Computed values

MgZr$_3$P in Pm-3m, cubic by HSE -> density of states within about 0.2 eV of the Fermi level 0.535 states/eV per atom, shear modulus (Hill average) 59.81 GPa, Young's modulus (Hill average) 150.3 GPa, elastic constant C11 252.8 GPa, elastic constant C12 27.76 GPa, elastic constant C44 38.07 GPa
Ta$_3$In in P4/mmm, tetragonal, +1.2% isotropic strain within the (100) plane by HISS+SOC -> density of states within about 0.2 eV of the Fermi level 0.478 states/eV per atom, mean Fermi velocity 4.043 10⁵ m/s, energy relative to the unstrained cell 4.124 meV/atom, mean in-plane stress, positive in tension 2.961 GPa
TiWAlC in P-3m1, trigonal by r²SCAN+SOC -> density of states within about 0.2 eV of the Fermi level 0.328 states/eV per atom
LaPdMnGe$_2$ in I-4m2, tetragonal by PBEsol+SOC -> density of states within about 0.2 eV of the Fermi level 0.528 states/eV per atom, largest spin moment on one atom 3.337 μB, largest orbital moment on one atom, in size 0.011 μB
Zr6C2B in P-31m by optB88-vdW -> density of states within about 0.2 eV of the Fermi level 0.812 states/eV per atom
MgHg4O5 in I4/m by r²SCAN -> density of states within about 0.2 eV of the Fermi level 0.298 states/eV per atom
TaSiGe in P4/nmm by MS2 -> density of states within about 0.2 eV of the Fermi level 0.403 states/eV per atom
Fe$_5$Al$_2$ in R-3m, rhombohedral by r²SCAN-L -> density of states within about 0.2 eV of the Fermi level 0.607 states/eV per atom, spin polarisation near the Fermi level -29.01 %, largest spin moment on one atom 2.395 μB
Mn3Sn in Pm-3m by HISS (remark: not the ground state) -> density of states within about 0.2 eV of the Fermi level 0.430 states/eV per atom, spin polarisation near the Fermi level -49.03 %, largest spin moment on one atom 4.561 μB; vs expt.: Mn3Sn (hexagonal, AB-stacked breathing kagome, P63/mmc): ordered moment 3 μB (for Mn, neutron diffraction)
Rh$_2$CdGa$_3$ in Fmmm, orthorhombic by HSE -> density of states within about 0.2 eV of the Fermi level 0.356 states/eV per atom, shear modulus (Hill average) 52.31 GPa, Young's modulus (Hill average) 137.5 GPa, Poisson's ratio (Hill average) 0.314, longitudinal speed of sound in a polycrystal 4.867 km/s, transverse speed of sound in a polycrystal 2.533 km/s
TaO in P4/nmm by GGA-PBEsol -> density of states within about 0.2 eV of the Fermi level 0.600 states/eV per atom, mean Fermi velocity 4.282 10⁵ m/s
ZnSnAs$_2$ in R3m, rhombohedral by DFT-LDA -> density of states within about 0.2 eV of the Fermi level 0.084 states/eV per atom